Simulation summary

formula  symmetry  case  theory  remark  bulk elastic modulus [GPa]  measured
hexagonal tungsten monocarbide  P-6m2, #187  constrained to the WN lattice  PBEsol  -  448  unstrained WC (P-6m2): bulk modulus = 397 GPa (powder, synchrotron XRD in a diamond anvil cell)
ordered Ta0.5Nb0.5N  Pmm2, #25  -  PBEsol  -  351  -
alpha-lithium aluminium oxide  R-3m, #166  -  rigid-ion Morse (force field)  -  187  -
In2YAlN4  Pm, #6  -  PET-OMat-S (machine-learned potential)  -  126  -
cubic scandium(III) nitride  -  -  PBE  -  200  bulk modulus = 221 GPa (powder, synchrotron XRD in a diamond anvil cell to 53.9 GPa)
ordered Ta0.25Nb0.75S2  R3m, #160  -  LDA  -  63  -
RbLaAl2Ge2  Pmm2, #25  -  PET-MAD-S 1.6 (machine-learned potential)  -  53  -
MoNbCo6  P4/mmm, #123  -  PET-OMat-S (machine-learned potential)  -  215  -
Sn3SiGe4  P-43m  -  LDA  -  60  -
VTaO4  Cmmm  on the lattice of CrTaO4  MACE-MPA-0 (machine-learned potential)  -  209  -
Nb3VC2  P3m1, #156  -  MACE-MPA-0 (machine-learned potential)  doubtful: the cell is unstable against strain in DFT  240  -
HfTi2IrSi4  Pm, #6  -  MACE-MPA-0 (machine-learned potential)  -  134  -
NbMoS4  Cm  -  rVV10  -  55  -
rock-salt TaC  Fm-3m  -  optB88-vdW  -  324  bulk modulus = 330 GPa
fcc Fe  Fm-3m  -  PBE  not the ground state  211  bulk modulus = 127 GPa (fcc, zero-pressure term of linear pressure fit, synchrotron X-ray diffraction)
ordered Cd0.5Mg0.5O  R-3m, #166  -  PBEsol  -  148  -
In5BN6  Cm, #8  -  GFN1-xTB (tight binding)  -  98  -
InGa3Se4  P3m1  -  PET-OMat-S+D3(BJ) (machine-learned potential)  -  31  -
RbMnSb  P4/nmm, #129  -  PBEsol  -  21  -
Nb2V2WMo  C2/m, #12  -  SevenNet-0 (machine-learned potential)  -  195  -
ordered Si0.5Ge0.5  R-3m, #166  constrained to the SiSn lattice  PBEsol  -  20  -
ordered AlP0.5As0.5  Pm, #6  -  PET-OMat-S+D3(BJ) (machine-learned potential)  -  81  -
lanthanum mononitride  Fm-3m, #225  constrained to the PrN lattice  PBE  -  193  LaN (Fm-3m): bulk modulus = 135.5 GPa (powder, high-pressure XRD)
ordered InAs0.75P0.25  P-43m, #215  -  PET-MAD-S 1.6 (machine-learned potential)  -  58  -
alabandite (manganous sulfide)  -  -  LDA  not the ground state; doubtful  79  bulk modulus = 81 GPa (alabandite, XRD under pressure)
Zr2CO  P63/mmc, #194  -  SevenNet-0 (machine-learned potential)  -  195  -
Cd4Zn3Se7  Imm2, #44  -  PET-OMAD-S+D3(BJ) (machine-learned potential)  -  60  -
BaSrZr2O6  P4/mmm, #123  -  rigid-ion Morse (force field)  -  181  -
clausthalite (lead monoselenide)  -  -  PBEsol  -  54  bulk modulus = 48.5 GPa
ordered Ga0.8Al0.2As  Imm2, #44  -  SevenNet-0 (machine-learned potential)  -  60  -
Li2SbBiO6  R3, #146  -  PET-OMAD-S+D3(BJ) (machine-learned potential)  -  79  -
Ca2MgPdHg  Imm2, #44  -  PET-OMat-S (machine-learned potential)  -  42  -